SnTi₃C in #221 by r2SCAN-L → volume 15 Å³/atom
Ag₂SiTe₃ in #14 by r²SCAN → volume 30 Å³/atom
Bi₂Sb₂S₃Te₃ in #6 by r2SCAN+D3(BJ) → volume 30 Å³/atom
ordered Sc₀.₂In₀.₈N in #87 by GGA-PBEsol → volume 12 Å³/atom
cubic BP by optB88-vdW → volume 12 Å³/atom; vs experiment: volume 11.68 Å³/atom (diffraction)
NiCo₃Zr₄Si₄ in #6 by r²SCAN → volume 15 Å³/atom
GaRhSe₃ in #11 by r2SCAN+D3(BJ) → volume 23 Å³/atom
Co10NiPtAl4 in Imm2 by EAM (force field) → volume 12 Å³/atom